behierite (tantalum borate) was studied in r2SCAN, where its mean atomic volume equals 8.8 Å^3/atom. When it is measured, the volume is 8.82 Å³/atom (diffraction).

The (001) surface of BaSr2Al2Si2 (space group Immm) was studied in RPBE, where its DFT-RPBE NH3 dissociation barrier starting from the gas-phase molecule equals 0.31 eV, its RPBE activation energy for NH3* dissociation equals 0.80 eV, its ETS for NH3 dissociation in RPBE equals 0.31 eV, its RPBE molecular adsorption energy of NH3 equals -0.49 eV and its DFT-RPBE energy of side-by-side NH3 dissociation products equals -0.69 eV.

Within r²SCAN+rVV10, CaBe2N2 (space group I4/mcm) is found to have a formation energy of -1.32 eV atom⁻¹.

Within the study of a defect (r²SCAN+rVV10, against HSE06's band edges), interstitial H (H_i) in Li4CuCl5 (space group I4/m) is found to have a defect formation energy for a midgap Fermi level, minimized over the allowed atomic chemical potentials of 1.70 eV.

Sn in Al20Ga28N48 at +1% strain was studied in HSE (32% exact exchange), where its energy of formation from the unstrained binaries equals 6 meV per cation.

Within PBE hop and exchange barriers with kinetic Monte Carlo, Au on Pd(100), at 400 K and 0.1 ML/s is found to have a proportion of atoms entering the seed by place exchange of 0.2 %.

TmCuPb (space group P63mc) was studied in r2SCAN, where its mean atomic volume equals 21.6 Å^3/atom.

Within learned potential, on a structure that it relaxed and DFT didn't, the (10-10) surface of RhPtSb2 (space group P-3m1) is found to have a ΔE_C* (MLFF energy and relaxation, not DFT-relaxed) of 4.12 eV, a MLIP adsorption energy of CH3 at the MLIP-relaxed geometry, without DFT relaxation of 0.75 eV and a MLIP-predicted ΔE_C* − ΔE_CH3* on a structure relaxed with the MLIP only of 3.36 eV.

LiZn2GaO4 (space group Cmc21) was studied in r2SCAN, where its formation energy equals -1.92 eV atom⁻¹.

Si: silicon with 1 As, 2 N and 1 H added, in charge state +1, structure a555d3 was studied in our DFT code (PBEsol), where its energy referenced to the starting point equals -0.92 eV.

Within r2SCAN, Ac2RuIn (space group Pmmn) is found to have a computed band gap Eg of 0.00 eV.

hafnium tungstate (space group P-3m1) was studied in rev-vdW-DF2, where its computed band gap Eg equals 3.69 eV.

Within r2SCAN, emplectite (BiCuS2) is found to have a computed band gap Eg of 0.73 eV. In the lab, it shows a band gap of 1.65 eV (approximate value).

K2MgO2 (space group Ibam) was studied in r2SCAN, where its net magnetization equals 0.00 μ_B/atom.

Within HSE06, BaSrH4 (space group Pmc21) is found to have a computed minimum direct band gap of 4.52 eV.

CsSrF3 (space group R-3c) was studied in r2SCAN, where its ρ_calc equals 4.30 g/cm³, its energy relative to competing phases equals 15 meV atom⁻¹ and its energy of cohesion equals 4.69 eV atom⁻¹.

a hole in rutile SnO2 at strains of +1% and −1% was studied in VASP (tuned hybrid, single points), where its polaron self-trapping energy equals 0.272 eV, its activation energy for hopping equals 0.362 eV and its vertical trap depth equals 1.79 eV.

Within r²SCAN+rVV10, Tl2Cu2SiSe4 (space group Ibam) is found to have a net magnetization of 0.00 μ_B/atom.

Within r2SCAN, the (310) surface of Sc3PbC (space group Pm-3m) is found to have a γ_surf of 1.59 J/m².

a crystal of AlN grown under hydrogen at 10^0 bar, anion share 1 and a temperature of 700 °C, with beryllium doping of 10^19 per cm³ was studied in VASP (PBEsol) (remark: hydrogen from H2 or its compound with the anion, whichever gives it the lower chemical potential), where its acceptor binding energy equals 0.234 eV.

The (001) surface of lanthanum oxyiodide (space group P4/nmm) was studied in r²SCAN+rVV10, where its γ_surf equals 0.13 J/m².

MgCu2-type SmRu2 was studied in r2SCAN, where its formation energy equals -0.21 eV atom⁻¹.

BaPaOsIr (space group Pmmn) was studied in r2SCAN, where its formation energy equals -0.32 eV atom⁻¹.

ordered Ga0.5Al1.5O3 (space group Cm) was studied in r2SCAN, where its mean atomic volume equals 9.6 Å^3/atom.

SnO, doped with 10^18.7 cm⁻³ Na, grown at 520 °C with anion share 1 was studied in our DFT code (r²SCAN), where its log₁₀ of the valence-band hole concentration in cm⁻³ equals 19.37, its acceptor binding energy equals 0.0606 eV and its supersaturation (μ − μ_sat) equals -0.248 eV.

Li2BaI4 (space group Cccm) was studied in r²SCAN+rVV10, where its mean atomic volume equals 36.8 Å^3/atom.

Cu3Ga2Al3 (space group R3m) was studied in r2SCAN, where its mean atomic volume equals 15.0 Å^3/atom.

SV⁰ in 3C-SiC with cap C and side Ge and back Sn at (−2, +2, −2)% strain was studied in VASP (PBE), where its zero-field splitting D equals 1522 MHz, its zero-field splitting parameter E equals 265 MHz, its a_iso(¹³C) at C1 equals 56.4 MHz and its anisotropic hyperfine constant b of ¹³C at C1 equals 12.2 MHz.

lithium-doped ZnO with a dopant concentration of 10^20 cm⁻³, annealed at 430 °C after growth at 1300 °C, an anion share of 1 and a hydrogen partial pressure of 10^−0.3 bar was studied in VASP (PBEsol) (remark: hydrogen from H2 or its compound with the anion, whichever gives it the lower chemical potential), where its Fermi energy at 300 K equals 0.0654 eV, its acceptor binding energy equals 0.234 eV, its log10 of the solubility limit in cm⁻³ equals 21.48 and its supersaturation (μ − μ_sat) equals -0.877 eV.

ScOsSi (space group Pnma) was studied in r2SCAN, where its net magnetization equals 0.00 μ_B/atom.

cesium hexafluorostannate (space group P-3m1) was studied in r2SCAN, where its ρ_calc equals 4.78 g/cm³, its energy relative to competing phases equals -66 meV atom⁻¹ and its energy of cohesion equals 4.12 eV atom⁻¹.

Within HSE06, K2TeS2 (space group Cmc2_1) is found to have a computed minimum direct band gap of 1.89 eV.